Calculated properties

When the (11-20) surface of CoPdNi4 (P3m1) (3.8 Å film) is calculated with AM05, the density of states within about 0.2 eV of the Fermi level is 1.685 states/eV per atom, the spin polarisation near the Fermi level is -79.79 % and the largest spin moment on one atom is 1.981 μB.
When the (001) facet of RhAsP (P2_1/c, #14) (11.0 Å thick film) is calculated with SCAN+rVV10, the calculated band gap is 0.00 eV.
We ran r2SCAN meta-GGA on a Ge_Si center in MnNb2Si2 (P4/mbm, #127) (substitution level 1/12) (remark: not the ground state) and found that its lattice constant a is 6.510 Å, its lattice constant c is 3.565 Å, its mean distance from the doped site to its 9 nearest neighbours is 2.613 Å and its change in volume per atom is 0.576 %.
When La substituting for U in UAsSb (P4/nmm) (1 in 8) is calculated with DFT-LDA, the density of states within about 0.4 eV of the Fermi level is 1.829 states/eV per atom, the spin polarisation near the Fermi level is 9.88 %, the net spin moment of the cell is 1.826 μB and the largest spin moment on one atom is 1.598 μB.
We ran BEEF-vdW on AgCu2 (I4/mmm) (remark: doubtful: it includes the strain energy of another functional's geometry) and found that its energy of formation is 0.11 eV/atom.
When a Si_Ge center (next to 3 Pd) in CuPdLa2Ge2 (P-6m2, #187) (dopant: Si, 12.5%) is calculated with r2SCAN meta-GGA, the lattice constant a is 4.298 Å, the lattice constant c is 8.482 Å, the mean distance from the doped site to its 3 nearest neighbours is 2.419 Å and the change in volume per atom is -0.322 %.
We ran GGA-PBEsol on the (110) facet of Pd3V2 (I4/mmm, #139) (7.6 Å thick film) and found that its calculated band gap is 0.00 eV.
When AlHgCoRh (F-43m, #216) is calculated with SOGGA, the density of states within about 0.4 eV of the Fermi level is 0.900 states/eV per atom, the spin polarisation near the Fermi level is -19.02 % and the largest spin moment on one atom is 0.253 μB.
When ZnCu2Sr2O2Se2 (I4/mmm, #139) is calculated with GGA-PBEsol, the calculated band gap is 0.70 eV. Experiment gives ZnCu2Sr2O2Se2 (I4/mmm) a band gap of 2.16 eV (powder, diffuse reflectance).
We ran LDA+SOC on a sheet of 1T-HfSe2 (P-3m1) (2 layers) and found that its ionization energy is 5.53 eV.
When an In_Ti× center in ordered Zr0.8Ti0.2In (P4/mmm, #123) (40-site supercell, all Δμ = 0 relative to the elemental phases) is calculated with SOGGA (remark: doubtful: it includes the strain energy of another functional's geometry), the defect formation energy is 0.48 eV.
We ran HSE06 hybrid DFT on a V_Al× center in AlLiSe2 (I-42d, #122) (32-site supercell, all Δμ = 0 relative to the elemental phases) and found that its defect formation energy is 5.39 eV.